Calculations on rhombohedral double perovskite Ba$_2$BiSbO$_6$ ((10$\bar{1}$0) plane strained biaxially by +1.6%, remaining dimensions unchanged) with LDA yield a calculated band gap of 1.64 eV. With HSE03, we obtain for hexagonal Na3Sb (P63/mmc) a calculated band gap of 0.91 eV. Measurements on it find a band gap of 1.1 eV (hexagonal, Na3As type, n-type). Calculations on TaWS2Se2 (P3m1) (+1.5% biaxial strain in the (0001) plane) with vdW-DF-C09 yield a calculated band gap of 0.00 eV. Calculations on tetragonal BaSrHf2O6 (No. 123) (+2% uniaxial strain parallel to [110]) with r²SCAN (remark: doubtful: the cells may differ in a second way, such as a distortion that only some of them made, so their differences needn't come from the stated change) yield a calculated band gap of 4.07 eV. Calculations on wurtzite SiGe (P63mc) (-2.25% uniaxial strain along [1-100], other dimensions held) with LDA (remark: doubtful: the gap is so narrow that the bands may be crossed or inverted) yield a calculated band gap of 0.10 eV. Experiment gives Si0.5Ge0.5 (alloy, amorphous) an optical gap of 1.45 eV (film, hydrogenated a-Si,Ge:H, about 50 at.% Ge, glow discharge, Tauc plot). Calculations on TlAl$_2$CP (P4mm) with GGA-PBEsol (remark: doubtful: the gap is so narrow that the bands may be crossed or inverted) yield a calculated band gap of 0.09 eV. Calculations on InBNP (R3m) with LDA (remark: doubtful: the gap is so narrow that the bands may be crossed or inverted) yield a calculated band gap of 0.12 eV. With HSE06@PBE, we obtain for rutile GeO2 (P42/mnm) (+1% biaxial strain in the (100) plane) a calculated band gap of 2.77 eV. As measured, unstrained GeO2 (rutile, P42/mnm) has a band gap of 4.68 eV. With PBE0@PBE, we obtain for MoOS (F$\bar{4}$3m) (strained +1.8% in shear between [001] and [110]) a calculated band gap of 2.65 eV. With r²SCAN, we obtain for HfW2Si6 (C222) a calculated band gap of 0.00 eV. Calculations on alpha-NiS (P63/mmc) with PBE+D2 yield a calculated band gap of 0.00 eV. In experiments on it, the band gap is 0.15 eV (hexagonal NiAs-type, low-temperature phase, single crystal, optical reflectivity). Calculations on AlN (Fm$\bar{3}$m) (strained +3.6% in shear between [001] and [110]) with GGA-PBEsol yield a calculated band gap of 4.08 eV. Experimentally, unstrained AlN (adamantine, P63mc) has a band gap of 6.2 eV (300 K). With GGA-PBEsol, we obtain for Ge3Si3N8 (C2) (+2% biaxial strain in the (010) plane, other dimensions held) a calculated band gap of 2.31 eV. With r²SCAN, we obtain for CsKGe2Br6 (Pm) (-3% uniaxial strain along [100], other dimensions held) a calculated band gap of 3.42 eV. Calculations on LaPbAlTiO6 (F-43m) (+3% uniaxial strain along [001], other dimensions held) with GGA-PBEsol yield a calculated band gap of 2.45 eV. With MS2, we obtain for cubic perovskite CsGeCl$_3$ a calculated band gap of 1.00 eV. With GGA-PBE, we obtain for α-GaAsO$_4$ (under biaxial strain of -1% in the (0001) plane) a calculated band gap of 3.07 eV. Calculations on Cs$_2$AgCrCl$_6$ (P$\bar{3}$m1) (-2% [11$\bar{2}$0] uniaxial strain) with GGA-PBE yield a calculated band gap of 1.55 eV. Calculations on Cu$_3$S$_2$Se (P$\bar{6}$m2) (+1.2% [0001] uniaxial strain) with LDA yield a calculated band gap of 0.00 eV. With r²SCAN, we obtain for ZrBeSi (P6$_3$/mmc) ((10$\bar{1}$0) plane strained biaxially by +1.5%, remaining dimensions unchanged) a calculated band gap of 0.00 eV. With HSE06@PBE, we obtain for Hf$_2$Zr$_2$S$_3$Se$_5$ (P3m1) ((0001) plane strained biaxially by +3%, remaining dimensions unchanged) a calculated band gap of 1.40 eV. Calculations on InAl$_2$Sb$_2$As (P3m1) with PBEsol0 yield a calculated band gap of 1.59 eV. Calculations on Mg$_2$LaNi$_9$ (R$\bar{3}$m) (under biaxial strain of +1% in the (0001) plane) with GGA-PBEsol yield a calculated band gap of 0.00 eV. With PBE+D3, we obtain for LiInPCl (R3m) a calculated band gap of 1.48 eV. Calculations on AlB$_5$N$_6$ (Amm2) (under 4.5 GPa) with HSE06@PBE yield a calculated band gap of 3.34 eV. Calculations on AuBiZr2O6 (P4/mmm) with GGA-PBEsol yield a calculated band gap of 0.00 eV. Calculations on Mo$_3$Mn$_3$IrPt (Pm) with vdW-DF-C09 yield a calculated band gap of 0.00 eV. Calculations on Pb$_2$TiSnO$_6$ (Pmm2) ((001) plane strained biaxially by +1.5%, remaining dimensions unchanged) with r²SCAN yield a calculated band gap of 2.54 eV. With GGA-PBEsol, we obtain for VFeN$_2$ (P$\bar{4}$m2) (-3% uniaxial deformation along [100], cell otherwise fixed) a calculated band gap of 0.00 eV. With PBE+D3(BJ), we obtain for In$_5$Al$_2$N$_7$ (C2) (under biaxial strain of +1.6% in the (001) plane) a calculated band gap of 0.46 eV. Calculations on Hg4Zn4S5Se3 (Cm) with GGA-PBEsol yield a calculated band gap of 0.23 eV. With GW (G0W0 from PBEsol), we obtain for Cs$_2$SnF$_6$ (Fm$\bar{3}$m) a calculated band gap of 9.80 eV.